Calculated properties

1. Ba$_{2}$CrP$_{2}$O$_{9}$ in No. 11: PBE+U a-axis lattice constant 8.468 angstrom, b 5.760 angstrom, lattice constant c 9.321 angstrom, conventional unit cell angle β 116.5 °
2. 2H-silicon carbide, started as wurtzite: DFT-PBE ΔE relative to R3m 3.31 meV atom⁻¹
3. Ti3ReS4Se4 in P-6m2, on the lattice of Mo3ReS4Se4: DFT (LDA) net magnetization 0.02 μB/atom
4. LuSi$_{2}$NbO$_{8}$ in No. 119, -3% biaxial strain in the (001) plane: DFT-PBEsol (remark: doubtful) calculated band gap 2.94 eV
5. W$_{2}$MoSi$_{6}$ in No. 21, -1.5% uniaxial strain along [100]: SCAN (remark: doubtful: the gap is so narrow that the bands may be crossed or inverted) calculated lowest direct band-gap energy E$_{dir}$ 0.765 eV
6. MoCu in P-6m2: DFT (LDA) density of states within about 0.2 eV of the Fermi energy 0.707 states/eV per atom, mean magnitude of the group velocity on the Fermi surface 5.811 10⁵ m/s
7. Cu$_{2}$InGaO$_{4}$ in No. 164: B3LYP calculated lowest direct band-gap energy E$_{dir}$ 3.338 eV
8. zinc-blende ZnSe in F-43m, -1% uniaxial strain along [111]: DFT-PBE calculated lowest direct band-gap energy E$_{dir}$ 1.182 eV [expt.: unstrained ZnSe (F-43m): band gap = 2.7 eV (bulk)]
9. gallium phosphide (GaP): DFT-PBEsol calculated band gap 1.46 eV [expt.: band gap = 2.26 eV (300 K)]
10. stannous fluoride (SnF$_{2}$) in No. 92, +1.6% uniaxial strain along [100], other dimensions held: WC (remark: doubtful: it includes the strain energy of another functional's geometry) strain-induced change in total energy 5.374 meV atom⁻¹
11. K2Sn2Se5 in C2/c, at 1.5 GPa: DFT (LDA) volume 26.8 Å^3/atom
12. Sb2As2Se3Te3 in Pm: PBE+D3(BJ) E$_{form}$ -0.08 eV per atom